Crystal  Symmetry  Case  Method  Remark  Result  observed
ordered Na0.5Li0.5S(010)  No. 12  t_film = 6.9 Å  PBE  -  ionization energy 4.5 eV  -
Cs3 F1 Te1  No. 221  -  PBE0@PBE  -  calculated band gap 3.6 eV  -
Ga2 In1 O6 Sc1  No. 164  -  PBEsol  without LO-TO splitting  highest zone-center phonon 667 cm⁻¹  -
ordered Ga0.25Al0.75Sb0.5As0.5  No. 6  -  PBEsol+D3  -  calculated widest gap near the Fermi level 0.327 eV; calculated gap between filled and empty levels 0.327 eV  -
Ge1 Se1  -  antimony on the selenium site (SbSe) in a sheet, biaxial ε∥ = -1%, doping level 1 in 16  PBE  -  net spin moment of the cell 1 μB; largest spin moment on one atom 0.204 μB  -
hcp Zn(0001)  -  t_film = 12.4 Å  PBE  -  surface energy 0.3 J/m²  surface energy = 0.575 J/m² (hcp, single crystal, (0001) face, cleavage)
Mo1 Re1 Se4  No. 8  -  PET-MAD-S 1.6 (machine-learned potential)  doubtful: it includes the strain energy of another functional's geometry  formation energy -0.4 eV per atom  -
Fe1 Ni1 O2  No. 123  -  SevenNet-l3i5 (machine-learned potential)  -  volume 10 Å³ per atom  -
ordered Sb2Se1.5Te1.5(010)  No. 12  t_film = 4.1 Å  PBEsol  -  calculated smallest direct gap 1.388 eV  -
rocksalt HfN  -  -  PBEsol  -  bulk modulus 294 GPa  bulk modulus = 260 GPa
Ge1 O4 Ti1(001)  No. 113  t_film = 17.6 Å  r2SCAN  -  calculated band gap 2.0 eV  -
WSeS  C2/m  sheet, 1 layer  LDA  -  calculated band gap 1.7 eV  WSeS (P3m1): optical gap = 1.89 eV (film, 1 layer, 4 K, reflectance contrast and photoluminescence)